DFT results

* ordered Mg₀.₅Zn₀.₅O [P3m1], Ni replacing Zn, sublattice concentration 1/9: DFT-PBE calculated electronic gap between occupied and empty levels 0.000 eV
* ordered Hf₀.₅Ti₀.₅SnO₄ [Imm2]: DFT-HSE06 calculated band gap 3.63 eV
* Be₃Zn₃Se₃TeS₂ [P31m]: DFT-PBEsol bulk elastic modulus 72 GPa
* AlGaAs2 [P3m1]: DFT-PBE average volume per atom 23.6 Å³ per atom
* Mg2TiGeO6 [R3], neutral Mg-on-Ti antisite, 40-atom cell: optB86b-vdW total spin magnetic moment of the cell 1.998 μB, maximum local spin moment 0.177 μB
* Na₆Cl₅I [Cmmm]: DFT-HSE06 calculated widest band gap in the vicinity of the Fermi level 5.850 eV, calculated electronic gap between occupied and empty levels 5.850 eV
* Cu₄OS [P4̄3m]: DFT-PBEsol ΔEf -0.23 eV per atom
* Al3Sb2P [I-4m2], (100) surface, 10.6 Å film: DFT-PBE nearest-neighbor distance averaged over all atoms 2.526 Å, film thickness (nucleus to nucleus) 9.206 Å, shortest interatomic distance d_min 2.357 Å
* ZrN [P6₃/mmc]: DFT-r2SCAN N(E) within ~0.4 eV of EF 0.283 states/eV per atom
* PtPd₃Ni₂Si₃ [Amm2], (010) slab, 15.9 Å thin film: DFT-PBE N(E) within ~0.2 eV of EF 0.288 states/eV per atom
* Cs₄SnTeS₃ [R3m]: PET-OMAD-S (machine-learned potential) average volume per atom 39.9 Å³ per atom
* VOClBr [Imm2], 2D slab, 2-layer-thick film: vdW-DF-C09 magnetic moment per atom 0.25 μB/atom
* LaYO₃ [P3m1], (112̄0) slab, 5.7 Å thin film: HSE06@PBE calculated band gap 3.88 eV
* KCl, (110) slab, 6.6 Å thin film: DFT-PBEsol electron affinity 1.45 eV [experiment: KCl (Fm-3m): electron affinity 0.38 eV (single crystal, additively coloured crystal with K colloids, 300-450 C, assuming metal work function 2.2 eV, electronic conductivity temperature dependence)]
* IrPtSi₂ [P2₁/m]: SevenNet-0 (machine-learned potential) average volume per atom 15.0 Å³ per atom
* GaS [R-3m], neutral F interstitial, under +2.4% of biaxial strain in the (0001) plane, 64-atom cell, S-rich: PBE+D3(BJ) (remark: doubtful) defect formation enthalpy ΔHf -2.21 eV
* Hf2Zr2CN3 [R-3m], B substituting for N (next to 3 Hf and 3 Zr), 1 in 12: DFT-PBE substitutional energy 2.19 eV
* Na3Cl2I [P-3m1], neutral Na vacancy (next to 6 Cl), 24-atom cell, from the pure elements: DFT-PBE defect formation enthalpy ΔHf 3.32 eV
* ordered In₂Sc₀.₅Al₀.₅YN₄ [P3m1]: PET-OMat-S (machine-learned potential) (remark: doubtful: the cell and its end members may not have kept one structure) alloy formation enthalpy from the P3m1 parent compounds In₂YAlN₄ and In₂YScN₄ 4.369 meV atom⁻¹
* ordered InSe₀.₅S₀.₅ [Pmn2₁], (100) slab, 4.1 Å thin film: SCAN calculated band gap 1.33 eV
* B1 ZrC, (001) slab, 9.4 Å thin film: DFT-PBE N(E) within ~0.2 eV of EF 0.160 states/eV per atom
* rutile VO₂, (100) slab, 6.9 Å thin film: DFT-PBE work function φ 5.74 eV [experiment: VO2 (P21/c): work function 4.81 eV]
* ordered In₀.₅Ga₀.₅As₀.₅Sb₀.₅ [R3m], (112̄0) slab, 4.4 Å thin film: DFT-PBEsol electron affinity 3.66 eV
* ordered In₀.₅Ga₀.₅S₀.₇₅Se₀.₂₅ [Pm], Cd replacing In (next to 1 Ga, 2 S and 1 Se), sublattice concentration 1/8: SevenNet-0 (machine-learned potential) substitutional energy 0.43 eV
* ordered Ge₀.₅Si₀.₅P [Cm]: PBE+D3(BJ) average spacing between adjacent layers 6.184 Å
* SiGeO4 [P21], (100) surface, 4.4 Å film: vdW-DF ionization potential (IP) 8.40 eV
* Ni, (111) slab, 10.0 Å thin film: PW91 work function φ 5.10 eV [experiment: work function 5.35 eV (fcc, single crystal, (111) face, photoemission)]
* γ-InSe, 2D slab, 3-layer-thick film: PBE+D3(BJ) electron affinity 4.71 eV [experiment: InSe (layered, R3m): electron affinity 4.45 eV (few layers)]
* ordered KTa₀.₅Nb₀.₅O₃ [R3m]: DFT-PBE average volume per atom 13.2 Å³ per atom
* LaYScAlO6 [R3], Sr substituting for La, 1 in 4: MACE-MPA-0 (machine-learned potential) substitutional energy 2.56 eV
* IrPt₄ [I4/m]: DFT-PBE ΔEf 0.05 eV per atom
* GeBi₂Te₄ [R3m], 2D slab, 1 layer thick: DFT (LDA) (remark: doubtful) electron affinity 4.92 eV